Formula; Symmetry; System; Method; Remark; Result; observed
Cs2NaAlF6; Fm-3m; -; r²SCAN; -; cell volume per atom 15.8 A^3/atom; Cs2NaAlF6 (R-3m): volume 16.42 Å³/atom (diffraction)
SnHfSi2O8; Pmmm; -; PBE; -; "minimum optical phonon frequency ω_min at the Γ point (imaginary modes negative) -257.9 cm^-1; average high-frequency dielectric constant 4.287"; -
Na2TaNbO6; R-3; -; SevenNet-l3i5 (machine-learned potential); doubtful: the cell is unstable against strain in DFT; bulk modulus B0 129 GPa; -
Pb3Sn3S5Se; Cm; biaxially strained by -4.5% in the (001) plane; LDA; -; average in-plane stress (tensile positive) -3.805 GPa; -